We ran PET-MAD-S 1.6 (machine-learned potential) on Mg4AuCu3 (space group P4/mmm) and found that its G_VRH is 30.59 GPa, its Hill-averaged Young's modulus is 80.90 GPa, its C11 is 141.3 GPa, its C12 is 15.89 GPa, its C13 is 69.61 GPa and its C33 is 89.76 GPa. When ScWN3 (space group Ama2) is calculated with r2SCAN+rVV10 (remark: doubtful: it includes the strain energy of another functional's geometry), the formation energy from the elements is -1.13 eV atom⁻¹. We ran PET-OMAD-S (machine-learned potential) on CuF3 (space group R-3c, rhombohedral) and found that its cell volume per atom is 11.9 Å3/atom. When InSc3N4 (space group Pmmm, orthorhombic) is calculated with SCAN+rVV10, the cell volume per atom is 11.7 Å3/atom. When AgLaMgSiGe (space group C2221, orthorhombic) is calculated with OFR2, the cell volume per atom is 20.4 Å3/atom. We ran rMS-RPBEl on Al3In3NP5 (space group P3m1, trigonal) (+0.5% uniaxial strain along [1-100]) and found that its strain energy per atom is 0.116 meV atom⁻¹ and its σ (uniaxial, tension positive) is 0.475 GPa. We ran DFT-HSE06 on Bi2Se5 (space group Fdd2, orthorhombic) and found that its calculated energy band gap is 1.01 eV. When ZrZn (space group P4/nmm, tetragonal) is calculated with DFT-r2SCAN (remark: doubtful), the intraband plasma frequency ωp (E ∥ c) is 3.150 eV. We ran DFT-r2SCAN on Al2W3TaTi4 (space group P4mm, tetragonal) and found that its cell volume per atom is 16.3 Å3/atom. When SiSe2F5 (space group C2/m, monoclinic) is calculated with rVV10, the N(E) within ~0.2 eV of EF is 0.137 states/eV per atom. When Mo3ReV4 (space group Fmmm, orthorhombic) is calculated with OFR2, the N(E) within ~0.2 eV of EF is 0.672 states/eV per atom. When Zn3Mg4O7 (space group I4/mmm, tetragonal) (-4.5% biaxial strain in the (001) plane, other dimensions held) is calculated with DFT-PBEsol, the calculated energy band gap is 2.03 eV. When Sn3InAg4Sb4 (space group Pm, monoclinic) is calculated with DFT-PBEsol, the N(E) within ~0.4 eV of EF is 0.416 states/eV per atom. We ran HISS on CoMn2Ge (space group F-43m, cubic) and found that its calculated energy band gap is 0.00 eV. We ran DFT-HSE06 on Ba2Ag3Ga (space group Pmm2) (remark: without LO-TO splitting) and found that its ω_max(Γ) is 154 1/cm. Measurements on AlTi3 (P63/mmc) find a volume of 16.72 Å³/atom (300 K, diffraction). We ran rMS-RPBEl on AlTi3 (space group Fmmm, orthorhombic) and found that its cell volume per atom is 16.8 Å3/atom. When wurtzite BeO (+3.6% uniaxial strain along [1-100], other dimensions held) is calculated with DFT-r2SCAN, the nearest-neighbor distance averaged over all atoms is 1.659 Å, the shortest O–neighbor distance in the first coordination shell is 1.659 Å and the longest O bond length in the first coordination shell is 1.687 Å. We ran DFT-HSE06 on Mn2SnS6 (space group P-3m1, trigonal) and found that its calculated energy band gap is 0.17 eV. When InGa2AlP4 (space group P3m1) (on the lattice of InGa2AlAs4) is calculated with HSEsol, the calculated energy band gap is 1.41 eV. We ran DFT (LDA) on Ag2Zr3Hf (space group P4mm, tetragonal) and found that its N(E) within ~0.2 eV of EF is 0.640 states/eV per atom. When CaRhGa3 (space group I4mm) is calculated with DFT-HSE06, the calculated energy band gap is 0.00 eV. When Li5Mn (space group Cmmm, orthorhombic) is calculated with DFT-HSE06 (remark: not the ground state; doubtful: it relaxed to a cell whose proportions differ from the given one's by over 8%), the lowest zone-center optical phonon frequency (negative if imaginary) is 123.1 1/cm. When Zn2MgTe3 (space group P-3m1, trigonal) is calculated with DFT-PBEsol, the calculated energy band gap is 0.00 eV. When Ni2ZrP2 (space group I4/mmm, tetragonal) (-1% biaxial strain in the (100) plane) is calculated with DFT-r2SCAN, the N(E) within ~0.2 eV of EF is 0.305 states/eV per atom, the strain energy per atom is 2.784 meV atom⁻¹ and the direction-averaged in-plane stress σip (positive for tension) is -3.668 GPa. We ran DFT-PBEsol on ZrNiSi (space group P63mc) and found that its K0 is 168 GPa. When AuSbO2 (space group P21/m, monoclinic) is calculated with DFT-PBEsol, the formation energy from the elements is -0.76 eV atom⁻¹. When TiVMoCo (space group F-43m) is calculated with DFT-PBEsol, the K0 is 216 GPa. We ran DFT-HSE06 on Y2PtAg (space group Amm2) (remark: without LO-TO splitting) and found that its ω_max(Γ) is 181 1/cm. We ran DFT-PBEsol on ScAcSO6 (space group P312, trigonal) and found that its C13 is 91.18 GPa, its C33 is 188.0 GPa, its C44 is 59.88 GPa, its Poisson's ratio from the Hill-averaged bulk and shear moduli is 0.328, its polycrystalline longitudinal sound velocity is 6.204 km/s and its transverse acoustic velocity vT in polycrystalline form is 3.142 km/s. We ran DFT (LDA) on Al2AgAu2La (space group P-3m1, trigonal) and found that its N(E) within ~0.2 eV of EF is 0.520 states/eV per atom. When Ba2IrPtO6 (space group Fm-3m) is calculated with DFT (LDA) (remark: not the ground state; doubtful: it includes the strain energy of another functional's geometry), the formation energy from the elements is -1.88 eV atom⁻¹. When TaRu3 (space group Pm-3m) is calculated with DFT (LDA), the N(E) within ~0.4 eV of EF is 1.080 states/eV per atom.